DFT results

## NbZr3S8 [R-3m, no. 166], 2D slab, 1-layer slab
DFT (LDA) results
remark: doubtful: it includes the strain energy of another functional's geometry
E_f: -1.46 eV per atom

## Cr3OsS4 [P-1]
DFT-HSE06 results
remark: doubtful
computed band gap: 0.24 eV

## ZrHfS2Te2 [C2/m, no. 12], 2D slab, 1-layer slab
r²SCAN+SOC results
work function: 5.03 eV

## Y2SnC [R-3m], (11-20) surface, 5.4 Å film
DFT-r2SCAN results
surface formation energy: 1.37 J/m2

## L21 Co2MnSi, substitutional Ga impurity at the Si site, 1 of 8 replaced
DFT-PBEsol results
density of states within about 0.4 eV of the Fermi energy: 0.391 states/eV per atom
spin polarisation near the Fermi level: 66.80 %
total spin magnetic moment of the cell: 39 μ_B
largest on-site spin moment: 2.924 μ_B

## Zn3HgCd2S6 [P3m1, no. 156]
DD-RSH-CAM results
computed largest energy gap near the Fermi level: 2.354 eV
computed HOMO-LUMO gap: 2.354 eV

## MoTiV2O8 [Immm, no. 71]
DFT-PBEsol results
incompressibility: 240 GPa

## SnPtRh2 [P4/mmm, no. 123], neutral Sn vacancy, 32-site supercell, all Δμ = 0 relative to the elemental phases
DFT-HSE06 results
remark: doubtful: it includes the strain energy of another functional's geometry
formation energy: 4.40 eV

## AlSCl, neutral Cl-on-S antisite in a sheet, 36-atom host supercell
DFT-HSE06 results
computed largest energy gap near the Fermi level: 4.038 eV
largest on-site spin moment: 0.026 μ_B

## RhMgSr2O6 [R-3, no. 148], substitutional S impurity at the O site, 1 of 18 replaced
DFT-PBEsol results
remark: not the ground state; doubtful: the cell isn't fully relaxed
ΔE_sub: 2.60 eV

## Al2Pt4YMg, (11-20) slab, ~9 Å thick, indexed on the ordered crystal's axes
HISS results
computed band gap: 0.00 eV

## orthorhombic copper germanate [Pmma, no. 51], substitutional Sb impurity at the Ge site, x_Sb = 25%
HSE06+D3(BJ) results
remark: not the ground state; doubtful: the moment doesn't fit the electron count, so bands are partly filled on this k-mesh
computed largest energy gap near the Fermi level: 1.677 eV
computed HOMO-LUMO gap: 0.000 eV
total spin magnetic moment of the cell: 3.249 μ_B
largest on-site spin moment: 0.705 μ_B
measured: undoped CuGeO3 (Pmma): optical gap 3.5 eV (roughly, at an unstated temperature, from the absorption edge)

## SrInClBr2 [P21/m], (010) surface, 11.8 Å film
HSE12+SOC results
remark: doubtful: it includes the strain energy of another functional's geometry
surface formation energy: 0.17 J/m2

## Ag2CdSiSSe3 [Cm], (010) surface, 4.1 Å film
DFT-PBEsol results
electron affinity (EA): 3.51 eV

## Au3Ag3In2 [P3m1]
WC results
computed band gap: 0.00 eV

## beta-boron trioxide [Cmc2_1, no. 36]
DFT (LDA) results
computed direct gap Eg,dir: 8.646 eV

## Ni3RuSi4 [R3, no. 146], substitutional Sb impurity at the Si site (next to 6 Ni, 1 Ru and 6 Si), 1 of 16 replaced
r²SCAN+SOC results
remark: doubtful: it includes the strain energy of another functional's geometry
ΔE_sub: 2.38 eV

## NbTa4CN4 [P3m1, no. 156], substitutional Mo impurity at the Nb site, 1 of 4 replaced
MS-B86bl results
density of states within about 0.4 eV of the Fermi energy: 0.281 states/eV per atom

## Sn4TiS8Se2 [C2/m, no. 12], 2D slab, 1-layer slab
rev-vdW-DF2 results
remark: doubtful: the gap is so narrow that the bands may be inverted
CBM effective mass: 0.98 mₑ

## cubic gallium arsenide, substitutional Te impurity at the Ga site, 1 of 27 replaced
r²SCAN+D3(BJ) results
remark: doubtful
ΔE_sub: 3.80 eV

## Al2Ga2P3As(11-20) [P3m1, no. 156], 3.9 Å thick
DFT-HSE06 results
mean distance to the closest neighbouring atom: 2.304 Å
slab thickness d between the centres of the outermost atoms: 2.562 Å
smallest interatomic separation: 2.286 Å

## InGe3 [I4/mmm, no. 139]
DFT-PBEsol results
density of states within about 0.4 eV of the Fermi energy: 0.497 states/eV per atom

## Hg3CdMgS5 [R3m, no. 160]
DFT-HSE06 results
volume: 25.2 Å³ per atom

## Ti3Te2 [I4/mmm, no. 139], neutral Te vacancy, 45-atom host supercell
optB86b-vdW results
density of states within about 0.4 eV of the Fermi energy: 0.934 states/eV per atom

## ZnCdHg6Te8 [Pm]
Stillinger-Weber (force field) results
polycrystalline shear wave velocity: 1.446 km s⁻¹
elastic Debye temperature θD: 150.6 K

## In2Ag3Au2 [C2/m, no. 12]
DFT-PBEsol results
lowest optical-branch frequency at the BZ center (negative for an imaginary mode): 51.87 cm^-1

## NaCd2InS4 [I-42m], (100) surface, 6.0 Å film
DFT-HSE06 results
computed band gap: 2.51 eV

## MoTa2Ge2Si4(001) [C2, no. 5], 13.2 Å thick
HISS+SOC results
work function: 4.28 eV

## NiV2Se4 [C2/m], (010) surface, 5.0 Å film
DFT-PBEsol results
surface formation energy: 0.61 J/m2

## Cr9W3Mo [R3m, no. 160]
DFT-HSE06 results
computed band gap: 0.00 eV

## Ni2FeRhO6 [R3, no. 146], substitutional Ru impurity at the Rh site, 1 of 4 replaced
DFT-r2SCAN results
remark: doubtful
lattice parameter a: 4.993 Å
c-axis length: 13.59 Å
mean dopant-site bond length (CN = 6): 1.965 Å
relative change in volume per atom: 0.562 %

## InAl3PAs3 [P3m1], S substituting for P (next to 3 Al and 1 In), 1 in 6
r²SCAN+rVV10 results
ΔE_sub: 0.55 eV